Calculated properties

Crystal	Symmetry	Method	Volume [Å³/atom]	lab value
HfPS	C2/m	DFT-HSE06	17.3	-
AlAs3Sr3	#64	r²SCAN+rVV10	28.4	volume = 28.48 Å³/atom (200 K, diffraction)
CaGa2N4Sn	#121	DFT-r2SCAN	13.7	-
CuNaO2	#63	r²SCAN+U	12.9	CuNaO2 (C2/m): volume = 11.45 Å³/atom (diffraction)
Ge2NdNi	#63	DFT-r2SCAN	18.5	-
Ni4Rh	#139	DFT-r2SCAN	11.3	-
O6Si2V	#15	r²SCAN+U	11.4	-
In4Pd15Zr	#123	DFT-r2SCAN	16.0	-